| Crystal | Space group | System | Theory | Remark | Result | experiment |
|---|---|---|---|---|---|---|
| Ni2Pt2GeSi3 | P4mm, no. 99 | +1% (001) biaxial strain | DFT (PBE) | - | lattice parameter a 3.392 Å; lattice parameter c 9.753 Å; volumetric mass density 9.833 g/cm³; mean nearest-neighbor separation 2.341 Å; shortest Pt–neighbor distance in the first coordination shell 2.395 Å; largest Pt–ligand distance in the first coordination shell 2.983 Å | - |
| In4PAs3 | P3m1, no. 156 | - | DFT (PBE) | doubtful | elastic constant C44 21.09 GPa; Voigt-Reuss-Hill Poisson ratio ν_VRH 0.300; empirically predicted hardness HV 3.582 GPa; aggregate compressional wave velocity VP 4.010 km s⁻¹; transverse elastic wave velocity in the polycrystal 2.143 km s⁻¹; θD from elastic constants 232.7 K | - |
| TiTa2NbC4 | P2/m | - | RPBE | doubtful: it includes the strain energy of another functional's geometry | formation enthalpy -0.7 eV/atom | - |
| SnPbBr6 | P312, no. 149 | - | DFT-LDA | - | cell volume per atom 33 Å³/atom | - |
| Zr2Mo3Co | P63/mmc | - | DFT (PBE) | - | highest spin moment of any atom 0.000 μB | - |
| B2 BePd | Pm-3m, no. 221 | - | DFT (PBEsol) | - | calculated electronic band gap 0.0 eV | - |
| SnZnPbSe4 | I-4, no. 82 | - | r2SCAN meta-GGA | - | lattice parameter a 5.682 Å; lattice parameter c 13.65 Å; volumetric mass density 5.327 g/cm³; mean nearest-neighbor separation 2.565 Å; shortest Zn–neighbor distance in the first coordination shell 2.490 Å; largest Zn–ligand distance in the first coordination shell 2.490 Å | - |
| Al4CuRu | I422, no. 97 | - | SevenNet-l3i5 (machine-learned potential) | - | polycrystalline shear modulus in the Voigt-Reuss-Hill approximation 25.40 GPa; E_Hill 70.57 GPa; elastic constant C11 139.7 GPa; elastic constant C12 117.2 GPa; elastic constant C13 80.81 GPa; elastic constant C33 128.0 GPa | - |
| NiPt | P2 | -0.8% uniaxial strain along [001] | DFT (PBE) | - | D(E) averaged from about 0.2 eV below to about 0.2 eV above EF 1.559 states/eV per atom; spin polarization ratio near the Fermi energy -57.79 %; highest spin moment of any atom 0.807 μB; ΔE vs. the undeformed cell 0.657 meV per atom; uniaxial stress (tension positive) -1.957 GPa | unstrained Ni0.5Pt0.5 (alloy, Fm-3m): ordered moment = 0.28 μB (for Ni, magnetic diffuse neutron scattering) |
| HfZrSi2O8 | P-4m2 | - | DFT (PBEsol) | - | calculated electronic band gap 3.4 eV | - |
| SiGe | R-3m, no. 166 | +1.5% biaxial (0001) strain at constant perpendicular cell length | PW91 | doubtful: the gap is so narrow that the bands may be inverted | average electron effective mass 0.03 m_e | - |
| Al2GaIn2P5 | R3m, no. 160 | - | PET-MAD-S 1.6+D3(BJ) (machine-learned potential) | - | polycrystalline shear modulus in the Voigt-Reuss-Hill approximation 39.44 GPa; E_Hill 100.7 GPa; elastic constant C11 134.0 GPa; elastic constant C12 48.28 GPa; elastic constant C13 40.34 GPa; elastic constant C33 151.1 GPa | - |
| cobalt metal (Co) | Fm-3m, no. 225 | - | DFT (PBE) | - | cell volume per atom 11 Å³/atom | volume = 11.13 Å³/atom (diffraction) |
| rocksalt caesium fluoride | Fm-3m, no. 225 | - | DFT-LDA | - | average electron effective mass 0.57 m_e | - |
| AgLuSeTe | R3m, no. 160 | - | PET-OMat-S+D3(BJ) (machine-learned potential) | - | cell volume per atom 25 Å³/atom | - |
| Al4PN3 | P-43m, no. 215 | - | r2SCAN meta-GGA | - | cell volume per atom 13 Å³/atom | - |
| tellurium (Te) | Pmma, no. 51 | - | PBE+D3(BJ) | doubtful | cell volume per atom 31 Å³/atom | Te (P3121): volume = 33.99 Å³/atom (diffraction) |
| cubic perovskite NbSrO3 | - | - | DFT (PBE) | - | incompressibility 177 GPa | - |
| Ga2PN | P-4m2, no. 115 | at 2 GPa | PET-MAD-S 1.6 (machine-learned potential) | without LO-TO splitting | maximum zone-center phonon frequency (no LO-TO splitting) 523 cm-1 | - |
| VTa3Te8 | P3m1, no. 156 | - | PBE+D3(BJ) | - | net magnetic moment μ 0.1 μB per atom | - |
| TaLiN2 | R-3m, no. 166 | - | DFT (PBE) | without LO-TO splitting | maximum zone-center phonon frequency (no LO-TO splitting) 749 cm-1 | - |
| ilmenite-type MnNiO3 | R-3 | +0.8% biaxial strain in the (0001) plane | DFT (PBEsol) | - | lattice parameter a 4.890 Å; lattice parameter c 13.28 Å; volumetric mass density 5.856 g/cm³; mean nearest-neighbor separation 1.889 Å; shortest Mn–neighbor distance in the first coordination shell 1.873 Å; largest Mn–ligand distance in the first coordination shell 1.946 Å | unstrained MnNiO3 (ilmenite, R-3): a = 4.905 Å (298 K) |
| Ga2AsSb | P-4m2, no. 115 | at 3 GPa | WC | - | D(E) averaged from about 0.2 eV below to about 0.2 eV above EF 0.382 states/eV per atom | - |
| MoSTe | R3m, no. 160 | -1% strain applied along the [1-100] axis | PET-OMat-S+D3(BJ) (machine-learned potential) | - | cell volume per atom 20 Å³/atom | - |